Benchmark for Na5CoO2S (P4/mmm)

### Volume
| source | value | notes |
|---|---|---|
| MACE-MPA-0 (machine-learned potential) | 19.54 Å³/atom | calculated |
| r²SCAN | 18.4 Å³/atom | calculated |
| GGA-PBE | 19.12 Å³/atom | calculated |
| CHGNet 0.3.0 (machine-learned potential) | 19.02 Å³/atom | calculated |
| lab | 18.92 Å³/atom | diffraction |

### Lattice constant c
| source | value | notes |
|---|---|---|
| GGA-PBE | 8.03 Å | calculated |
| lab | 8.056 Å | diffraction |

### Lattice constant a
| source | value | notes |
|---|---|---|
| GGA-PBE | 4.63 Å | calculated |
| lab | 4.598 Å | diffraction |